LaAgTi2O6 (lanthanum silver titanium oxide) in P4/mmm, No. 123, under biaxial strain of +2.4% in the (001) plane
functional: DFT-PBEsol
cell volume per atom: 11.9 Å3/atom

sinoite (disilicon dinitride oxide), under biaxial strain of -3% in the (001) plane
functional: PET-MAD-S 1.6 (machine-learned potential)
cell volume per atom: 11.2 Å3/atom
expt.: unstrained Si2N2O (Cmc21): volume = 11.76 Å³/atom (diffraction)

Al3La3N2O6 in Cm, No. 8, uniaxially strained by -2.4% along [001]
functional: DFT-PBEsol
cell volume per atom: 14.8 Å3/atom

PdPtGeSi in Pmc2_1, No. 26
functional: DFT-PBEsol
cell volume per atom: 15.4 Å3/atom

rocksalt cadmium(II) telluride in Fm-3m, No. 225
functional: r²SCAN+rVV10
cell volume per atom: 27.6 Å3/atom
expt.: CdTe (F-43m): volume = 34.01 Å³/atom (diffraction)

Ag6GaSb (silver gallium antimonide) in Pmm2, No. 25
functional: DFT-r2SCAN
cell volume per atom: 18.2 Å3/atom

Pb2Si3CGe4 in R3m, at 4.5 GPa
functional: DFT-PBEsol
cell volume per atom: 21.0 Å3/atom

NiZnSn2 intermetallic in P-3m1, No. 164
functional: DFT-r2SCAN
cell volume per atom: 19.0 Å3/atom

zincblende aluminium nitride
functional: PW91
cell volume per atom: 10.7 Å3/atom
expt.: AlN (P63mc): volume = 10.43 Å³/atom (diffraction)

GaAlSbBi in P3m1, No. 156, under biaxial strain of -1.5% in the (0001) plane
functional: WC
cell volume per atom: 29.5 Å3/atom

cubic perovskite yttrium monoaluminate, pressurized to 7.5 GPa
functional: MACE-MPA-0 (machine-learned potential)
cell volume per atom: 9.9 Å3/atom
expt.: YAlO3 (P63/mmc) at ambient pressure: volume = 12.34 Å³/atom (diffraction)

NaCl-type lithium bromide
functional: PBE+D3(BJ)
cell volume per atom: 19.5 Å3/atom
expt.: volume = 20.81 Å³/atom (diffraction)

Ga3AlP4 in R3m, at 4.5 GPa
functional: DFT-PBE
cell volume per atom: 19.8 Å3/atom

Cu3CdS2Se2 in P3m1, No. 156
functional: DFT-PBEsol
cell volume per atom: 19.8 Å3/atom

In4C2Ge in R3m, No. 160, pressurized to 3 GPa
functional: DFT-r2SCAN
cell volume per atom: 19.7 Å3/atom

Pb2TiNbO6 (lead titanium niobium oxide) in P4/mmm, No. 123
functional: MACE-MPA-0 (machine-learned potential)
cell volume per atom: 13.3 Å3/atom